Calculated properties

crystal; space group; system; theory; remark; result; experimental value
jacobsite (MnFe2O4); -; -; r²SCAN; -; net magnetization 0.7 μB/atom; saturation moment per atom = 0.714 μB (spinel, 0 K)
Tm2CdS4 thiospinel; -; geometry: r2SCAN; r2SCANh; 4f levels left out; theoretical direct gap E_g^dir 2.20 eV; optical gap = 2.4 eV (spinel, approximate, optical absorption)
chalcopyrite AgInTe2; -; -; r2SCANh; -; formation enthalpy -0.4 eV per atom; formation enthalpy = -115.1 kJ/mol (powder, 298 K, solid-state EMF at 420-489 K)
CdCl2-type NiI2; -; -; B3LYP; it relaxed far from the starting structure; "lattice parameter a 4.061 angstrom; lattice parameter c 29.328 angstrom"; a = 3.922, c = 19.808 Å (rhombohedral R-3m layered, 300 K, hexagonal setting, neutron diffraction)
trigonal Cs3Bi2Br9; -; using the r2SCAN-rVV10 relaxed structure; PBE0; -; theoretical energy band gap 3.8 eV; optical gap = 2.58 eV (layered vacancy-ordered triple perovskite, powder, 300 K, diffuse reflectance)
K2S; Fm-3m; -; RPBE; -; lattice parameter a 7.624 angstrom; a = 7.39 Å (fluorite, X-ray diffraction)
monoclinic W18O49; -; -; GGA-PBE; -; formation enthalpy -2.1 eV per atom; formation enthalpy = -13800 kJ/mol (monoclinic)
Ba4 O10 Ru3; Cmce, no. 64; -; rVV10; -; V/N 15 Å³ per atom; -
H2 O7 Ti3; C2/m, no. 12; -; rVV10; -; theoretical direct gap E_g^dir 3.06 eV; H2 O7 Ti3 (layered trititanate, C2/m): band gap = 3.65 eV (nanostructure, UV-vis diffuse reflectance)
KTaO3; Pm-3m; -; r2SCAN+D3; -; lattice parameter a 3.981 angstrom; a = 3.99 Å (perovskite, cubic perovskite cell)
scheelite-type BaMoO4; -; -; rev-vdW-DF2; -; "single-crystal elastic constant C33 84.7 GPa; single-crystal elastic constant C44 28.4 GPa; single-crystal elastic constant C66 34.5 GPa"; -
Ba1 Ga4 Se7; Pc, no. 7; -; r²SCAN; -; formation enthalpy -1.0 eV per atom; -
hcp Tb; -; -; PBEsol, Reuss's bound at 300 K, on the crystal relaxed again in that; -; bulk modulus K 40 GPa; bulk modulus = 39.9 GPa (298 K, isothermal)
CdSiP2; I-42d; -; r2SCAN0; -; theoretical energy band gap 2.8 eV; band gap = 2.21 eV (chalcopyrite)
In2 Li2 S6 Si1; Cc, no. 9; -; GGA-PBEsol; -; V/N 22 Å³ per atom; volume = 21.87 Å³/atom (296 K, diffraction)
α-Cr2O3; -; -; r2SCAN+U; -; "shear modulus of a randomly oriented polycrystal 120 GPa; polycrystalline Young's modulus E 308 GPa; isotropic Poisson's ratio 0.280; single-crystal elastic constant C11 371 GPa; single-crystal elastic constant C12 153 GPa; single-crystal elastic constant C13 173 GPa"; shear modulus = 123.2 GPa (α-Al2O3 type (trigonal), single crystal, 293 K, Hill average, ultrasonic pulse), Young's modulus = 276 GPa (probably elevated), Poisson's ratio = 0.276 (α-Al2O3 type (trigonal), single crystal, 293 K, Hill average, ultrasonic pulse), C11 = 374 GPa (eskolaite, 298 K), C12 = 148 GPa (single crystal), C13 = 175 GPa (eskolaite, 298 K)